* PtPdGe4 in P4/mmm, on the lattice of PtPdSn4: AM05 N(E) within ~0.2 eV of EF 0.555 states/eV per atom
* Pd7Hg in Fm-3m: HISS+SOC volume 15.5 Å3/atom
* NaLiSeO4 in I-4: DFT (PBEsol) ΔHf -1.45 eV per atom
* Ca2PtAu3 in R-3m: DFT (r2SCAN) N(E) within ~0.2 eV of EF 0.453 states/eV per atom, orientationally averaged unscreened plasma frequency 4.636 eV, in-plane Drude plasma frequency 4.979 eV, ħω_p,c 3.862 eV, orientationally averaged ρλ figure of merit 15.56 10⁻¹⁶ Ω m², (ρλ)_ab 13.92 10⁻¹⁶ Ω m²
* magnesium indium sulfide in P-42m, on the lattice of MgIn2Se4: hybrid DFT (HSE06) lowest Γ-point phonon frequency excluding acoustic modes (imaginary reported as negative) 75.41 cm⁻¹
* copper germanium sulfide in P31m: PET-MAD-S 1.6 (machine-learned potential) lowest Γ-point phonon frequency excluding acoustic modes (imaginary reported as negative) 59.49 cm⁻¹
* MgYGaGe2 in P3m1: DFT (PBEsol) single-crystal elastic constant C33 110.2 GPa, single-crystal elastic constant C44 46.36 GPa, orientationally averaged unscreened plasma frequency 2.349 eV, in-plane Drude plasma frequency 2.384 eV, orientationally averaged ρλ figure of merit 49.17 10⁻¹⁶ Ω m², (ρλ)_ab 47.66 10⁻¹⁶ Ω m²
* Al6P5As in P-4m2: GFN1-xTB (tight binding) single-crystal elastic constant C44 46.62 GPa, νH 0.279, Vickers hardness predicted by an empirical model 5.431 GPa, isotropic aggregate VP 6.820 km/s, shear sound speed (polycrystalline) 3.774 km/s, Debye temperature from elastic constants 450.4 K
* LaSc2S3 in P-3m1: DFT (LDA) N(E) within ~0.2 eV of EF 0.491 states/eV per atom
* indium oxide in C2/m: LC-ωPBE volume 11.9 Å3/atom; vs experimental value: In2O3 (R-3c): volume = 12.61 Å³/atom (diffraction)
* ZrVAl2 in P4/mmm: DFT (LDA) volume 15.8 Å3/atom
* BaCa3O4 in P4/mmm: DFT (PBEsol) volume 15.7 Å3/atom
* SrPdP in P63/mmc: PET-OMAD-S (machine-learned potential) Hill shear modulus 34.03 GPa, E_VRH 89.01 GPa, single-crystal elastic constant C11 151.1 GPa, single-crystal elastic constant C12 89.98 GPa, single-crystal elastic constant C13 37.52 GPa, single-crystal elastic constant C33 99.88 GPa
* Cs2Na2OIBr in I4mm: hybrid DFT (HSE06) ΔHf -1.46 eV per atom
* ScPdIn5 in P4/mmm: DFT (LDA) volume 21.1 Å3/atom
* Mo2AuC in P63/mmc: DFT (r2SCAN) N(E) within ~0.2 eV of EF 0.593 states/eV per atom
* Ba2CdH6 in P-3m1: SevenNet-0 (machine-learned potential) (remark: without LO-TO splitting) maximum zone-center phonon frequency (no LO-TO splitting) 1104 cm⁻¹
* TiOs2Ge in Fm-3m: MACE-MPA-0 (machine-learned potential) lowest Γ-point phonon frequency excluding acoustic modes (imaginary reported as negative) 171.1 cm⁻¹
* CoNi2Ga in P4/mmm: DFT (PBEsol) ΔHf -0.21 eV per atom
* Sc3ZnAl3Ge2 in P-62m: DFT (PBEsol) room-temperature resistivity 42.6 μΩ·cm
* Cs2CaMgAs2 in P-4m2: hybrid DFT (HSE06) lowest Γ-point phonon frequency excluding acoustic modes (imaginary reported as negative) 51.75 cm⁻¹
* Co3Ni in Pm-3m, at 6 GPa: DFT (LDA) (remark: without LO-TO splitting) maximum zone-center phonon frequency (no LO-TO splitting) 287 cm⁻¹
* Sr2Pt2Cd in Immm: hybrid DFT (HSE06) N(E) within ~0.2 eV of EF 0.377 states/eV per atom
* Al2Se5 in I4/m: DFT (r2SCAN) reciprocal of the direction-averaged inverse hole effective mass 0.842 m_0, Hill shear modulus 24.19 GPa, E_VRH 54.58 GPa, single-crystal elastic constant C11 54.52 GPa, single-crystal elastic constant C12 -9.88 GPa